Simulation summary

Crystal; Space group; Case; experimental value; Functional; Remark; Result
Co2Al2O5; P6_3/mmc; -; -; PBE+U; -; formation energy -2.39 eV atom⁻¹
CaF2; Fm-3m; +1% axial strain along [001] at fixed cross-section; -; MACE-MPA-0 (machine-learned potential); -; frequency of the lowest Γ-point optical mode (negative values denote imaginary frequencies) 203.8 1/cm
In2SbI; P6_3mc; biaxially strained by +1% in the (0001) plane; -; HSE06; -; calculated energy gap 0.93 eV
KO3Br; R3m; -; -; PET-OMAD-S (machine-learned potential); without LO-TO splitting; highest Γ-point phonon frequency 766 1/cm
alpha-Si3N4; P31c; biaxially strained by -0.8% in the (0001) plane; unstrained Si3N4 (P31c): volume = 10.49 Å³/atom (diffraction); GFN1-xTB (tight binding); -; atomic volume 11.3 A^3/atom
MnRuPtCo; P4mm; lattice fixed to that of MnFePtCo; -; PBE; -; net magnetic moment μ 1.42 μB per atom
AlN; P6_3/mmc; relaxed from P63/mmc; -; rSCAN; -; total energy per atom referenced to the wurtzite (B4) structure 791.4 meV/atom
Ge4Se3Te; Pm; -; -; r2SCAN+rVV10; -; formation energy -0.15 eV atom⁻¹
Cu2GaScO4; P-3m1; -; -; r2SCAN; -; formation energy -2.02 eV atom⁻¹
Ni2GeSi; Pmm2; uniaxial strain ε = +2% along [100]; -; WC; -; "mean density of states in a window of roughly ±0.2 eV centred on E_F 0.311 states/eV per atom; Fermi velocity averaged over the Fermi surface 5.876 10⁵ m/s"
NiAgAl3; P3m1; biaxially strained by +3.6% in the (0001) plane; -; PBE; -; "mean density of states in a window of roughly ±0.4 eV centred on E_F 0.242 states/eV per atom; energy relative to the unstrained structure 28.53 meV/atom; half-trace of the in-plane stress tensor (compression negative) 7.557 GPa"
W2N; I4_1/amd; -; W2N (face-centred cubic, Fm-3m): formation enthalpy = -17.2 kcal/mol; SCAN; doubtful: it includes the strain energy of another functional's geometry; formation energy -0.05 eV atom⁻¹